{"formula": "Ba3Sr", "sg": "Immm", "xc": "r2SCAN", "V/N [Å^3/atom]": 64.2}
{"formula": "BaAgBiS₃", "sg": "P2₁/m", "xc": "r²SCAN+rVV10", "V/N [Å^3/atom]": 25.9}
{"formula": "V₆F₁₃", "sg": "P-1", "xc": "r²SCAN+U", "V/N [Å^3/atom]": 14.1}
{"formula": "Cs₂AgPuI₆", "sg": "C2/m", "xc": "r²SCAN+U", "V/N [Å^3/atom]": 45.2}
{"formula": "LiRu₂Ga₃", "sg": "Cmmm", "xc": "r2SCAN", "V/N [Å^3/atom]": 13.7}
{"formula": "CoPdIn₂", "sg": "P4/mmm", "xc": "r2SCAN", "V/N [Å^3/atom]": 16.4}
{"formula": "C₁₆H₁₃FN₂O₆", "sg": "P2₁", "xc": "r²SCAN+rVV10", "V/N [Å^3/atom]": 9.3}
{"formula": "WIr₂Zn", "sg": "P4/mmm", "xc": "r2SCAN", "V/N [Å^3/atom]": 14.3}
{"formula": "RbK₂GaI₄", "sg": "P2/m", "xc": "r²SCAN+rVV10", "V/N [Å^3/atom]": 42.5}
{"formula": "Ce₂Rh₆P", "sg": "Fm-3m", "xc": "r2SCAN", "V/N [Å^3/atom]": 16.5}
{"formula": "Zr5TiIn4", "sg": "P4/mmm", "xc": "r2SCAN", "V/N [Å^3/atom]": 21.7}
{"formula": "ReBr₂Cl₂", "sg": "C2/m", "xc": "r²SCAN+rVV10", "V/N [Å^3/atom]": 24.6}
{"formula": "Ca₄Au", "sg": "Pm-3m", "xc": "r2SCAN", "V/N [Å^3/atom]": 38.9}
{"formula": "Sc₃TiCo₈", "sg": "R3m", "xc": "r2SCAN", "V/N [Å^3/atom]": 13.3}
{"formula": "BaRhInSn", "sg": "R3m", "xc": "r2SCAN", "V/N [Å^3/atom]": 28.4}
{"formula": "Ba₃Ge₂", "sg": "P4/mbm", "xc": "r2SCAN", "V/N [Å^3/atom]": 37.0}
{"formula": "Pb₂YSbO₆", "sg": "Fm-3m", "measured": "Pb2YSbO6 (C2/c): volume 14.33 Å³/atom (300 K, diffraction)", "xc": "r2SCAN", "V/N [Å^3/atom]": 14.5}
{"formula": "Tl₂UI₄F₂", "sg": "C2/m", "xc": "r²SCAN+U", "V/N [Å^3/atom]": 36.1}
{"formula": "C₈H₁₂O₆P₂", "sg": "P2₁/c", "xc": "r²SCAN+rVV10", "V/N [Å^3/atom]": 9.3}
{"formula": "Rh₃Zn₈", "sg": "C2/m", "xc": "r2SCAN", "V/N [Å^3/atom]": 13.5}
{"formula": "Zr2Ir3PtSi4", "sg": "P-4m2", "xc": "r2SCAN", "V/N [Å^3/atom]": 15.8}
{"formula": "Li₃Mn₂NpSe₆", "sg": "C2/m", "xc": "r2SCAN", "V/N [Å^3/atom]": 20.8}
{"formula": "palladium diantimonide", "sg": "Pnnm", "measured": "PdSb2 (Pa-3): volume 22.45 Å³/atom (diffraction)", "xc": "r2SCAN", "V/N [Å^3/atom]": 23.9}
{"formula": "K₃MnU₂Se₆", "sg": "C2/m", "xc": "r²SCAN+rVV10", "V/N [Å^3/atom]": 28.5}
{"formula": "La2PtAgGe4", "sg": "Amm2", "xc": "r2SCAN", "V/N [Å^3/atom]": 21.8}
{"formula": "Ni₈Pt₂Si", "sg": "C2/m", "xc": "r2SCAN", "V/N [Å^3/atom]": 11.5}
{"formula": "NaSrInBr₄", "sg": "Imma", "xc": "r²SCAN+rVV10", "V/N [Å^3/atom]": 34.5}
{"formula": "ZnCr₂VO₆", "sg": "P1", "xc": "r²SCAN+U", "V/N [Å^3/atom]": 9.9}
{"formula": "Fe₃Co", "sg": "P4/nmm", "xc": "r2SCAN", "V/N [Å^3/atom]": 11.6}
{"formula": "Ca2Ni2Zn3", "sg": "C2/m", "xc": "r2SCAN", "V/N [Å^3/atom]": 18.0}
{"formula": "Hf₂PtAl₃", "sg": "P6₃/mmc", "xc": "r2SCAN", "V/N [Å^3/atom]": 16.8}
{"formula": "Ba₂CoNi₄Ge₄", "sg": "C2/m", "xc": "r2SCAN", "V/N [Å^3/atom]": 19.3}